According to r2SCANh, strontium pyroniobate (Sr₂Nb₂O₇) (Cmc2₁) has a lattice parameter a of 3.951 Å, a b-axis lattice constant of 26.840 Å and a c lattice constant of 5.720 Å. As measured, it has a = 3.933, b = 26.726, c = 5.683 Å (on the paper's own axes).
At the r2SCAN+D3 level, orthorhombic CaCl2 (Pnnm) shows a lattice parameter a of 6.167 Å, a b-axis lattice constant of 6.457 Å and a c lattice constant of 4.130 Å. In experiments on CaCl2 (Pnnm), a = 6.261, b = 6.429, c = 4.167 Å (298 K, X-ray powder diffraction, on the paper's own axes).
At the HSE06+D3 level, gold monoselenide (AuSe) (C2/m) shows a mean atomic volume of 22.2 Å³ per atom. As measured, it has a volume of 23.02 Å³/atom (diffraction).
At the r2SCAN meta-GGA level, indium phosphide (InP) (using r2SCAN+D4 cell and atomic positions) (remark: of the electrons alone, at long wavelengths) shows a refractive index n of 3.10 and a refractive index anisotropy (Δn) of 0.000. Experimentally, it has a refractive index of 3.4.
According to r2SCAN+D3, α-silver gallium oxide (R-3m) has a lattice parameter a of 2.971 Å and a c lattice constant of 18.585 Å. As measured, it has a = 2.989, c = 18.523 Å (3-layer polytype, powder XRD).
At the r2SCANh level, CdSb-type zinc monoarsenide shows a mean atomic volume of 19.4 Å³ per atom. Experiment gives it a volume of 19.46 Å³/atom (100 K, diffraction).
At the HSE06 hybrid DFT level, KAg₂SbS₃ (P-1) shows a theoretical min. direct gap of 2.73 eV.
According to revPBE, Fe2B2O5 (P-1) has a spin contribution to the Fe magnetic moment of 3.38 Bohr magnetons.
At the OFR2 level, mercurous fluoride (HgF) (I4/mmm) shows a lattice parameter a of 3.654 Å and a c lattice constant of 10.920 Å. Experiment gives it a = 3.66, c = 10.9 Å (calomel type (D3_1)).
At the revPBE level, Ti₂Ga (P6₃/mmc) shows a spin contribution to the Ti magnetic moment of 0.00 Bohr magnetons.
According to HSE06+D3, trirutile zinc tantalate has a mean atomic volume of 11.3 Å³ per atom. Experimentally, ZnTa2O6 (Pbcn) has a volume of 11.32 Å³/atom (diffraction).
According to HSEsol, Magnéli phase tetratitanium heptoxide has a ΔEf of -3.23 eV/atom. As measured, Ti4O7 (P-1) has a formation enthalpy of -3404.5 kJ/mol, or -3.2078 eV/atom (single crystal, 298.15 K, 3rd law equilibria).